ZrSi (Cmmm), started as Cmmm by MACE-MPA-0 (machine-learned potential) → cell volume per atom 18.2 Å³/atom; vs expt.: ZrSi (Cmcm): volume = 17.49 Å³/atom (diffraction)
TaCrN2 (Imm2) by r²SCAN → cell volume per atom 9.5 Å³/atom
α-divanadium pentoxide by PBE+U+D3(BJ)-ATM → cell volume per atom 13.1 Å³/atom; vs expt.: volume = 12.65 Å³/atom (diffraction)
triclinic Si2As3PO14 (P1, no. 1), (001)-plane biaxial strain: -1% by GGA-PBEsol → cell volume per atom 10.3 Å³/atom
tetragonal In4AsSb3 (P-4m2, no. 115) by GGA-PBE → cell volume per atom 34.7 Å³/atom
tetragonal SbRuO3 (P4mm, no. 99) by PET-OMat-S (machine-learned potential) → cell volume per atom 12.8 Å³/atom
monoclinic Mg3ZnO4 (C2/m, no. 12), (001)-plane biaxial strain: -2.4% by rigid-ion Morse (force field) → cell volume per atom 9.1 Å³/atom
MnPS3 (C2/m), +2.4% biaxial strain in the (001) plane by optB88-vdW → cell volume per atom 21.2 Å³/atom
rhombohedral CdSiN2 (R3m, no. 160) by rSCAN → cell volume per atom 12.2 Å³/atom
cubic BST 50/50 (BaSrTi2O6) (Fm-3m, no. 225), -1% [001] uniaxial strain by GGA-PBE → cell volume per atom 12.6 Å³/atom
rhombohedral Cu3TaSe3S (R3m, no. 160), (11-20)-plane biaxial strain: +1% by GGA-PBEsol → cell volume per atom 21.8 Å³/atom
orthorhombic Sm2Co2In (Pbam, no. 55) by GGA-PBE → cell volume per atom 21.1 Å³/atom
rhombohedral PbHgSe2 (R3m, no. 160) by rev-vdW-DF2 → cell volume per atom 30.6 Å³/atom
cubic dicobalt silicide (Co2Si) (Fm-3m, no. 225), AFM stacking of FM (110) layers by GGA-PBE → cell volume per atom 12.2 Å³/atom; vs expt.: Co2Si (Pnma): volume = 10.89 Å³/atom (diffraction)
orthorhombic Sb2WO6 (Aea2, no. 41), (001)-plane biaxial strain: -3% by MACE-MPA-0+D3(BJ) (machine-learned potential) (remark: doubtful: it relaxed to a cell whose proportions differ from the given one's by over 8%) → cell volume per atom 13.6 Å³/atom; vs expt.: unstrained Sb2WO6 (P-1): volume = 14.04 Å³/atom (295 K, diffraction)
tetragonal barium metatitanate by SevenNet-0 (machine-learned potential) → cell volume per atom 13.6 Å³/atom; vs expt.: volume = 12.85 Å³/atom (diffraction)
rhombohedral Ta5V2C6Si (R3m, no. 160) by SevenNet-l3i5 (machine-learned potential) → cell volume per atom 11.4 Å³/atom
Cs2ZnBr4 (Pnma), +1% uniaxial strain along [010] by GGA-PBE → cell volume per atom 41.4 Å³/atom; vs expt.: unstrained Cs2ZnBr4 (Pnma): volume = 38.24 Å³/atom (diffraction)
trigonal InAlPAs (P3m1, no. 156), (0001)-plane biaxial strain: -2.4% by PET-OMAD-S (machine-learned potential) → cell volume per atom 23.3 Å³/atom
orthorhombic MgHg2S3 (Pmn21, no. 31) by PET-OMAD-S (machine-learned potential) → cell volume per atom 24.3 Å³/atom
tetragonal CdMnTe2 (P4/mmm, no. 123) by GGA-PBE (remark: not the ground state) → cell volume per atom 26.6 Å³/atom
sulvanite-type copper tantalum selenide by RPBE+U → cell volume per atom 25.5 Å³/atom
tetragonal vanadium(IV) sulfide (VS2) (P42/mnm, no. 136) by PET-OMat-S (machine-learned potential) → cell volume per atom 17.6 Å³/atom
orthorhombic Hf3Ni2Si3 (Cmcm, no. 63) by GGA-PBEsol → cell volume per atom 14.9 Å³/atom; vs expt.: volume = 15.35 Å³/atom (diffraction)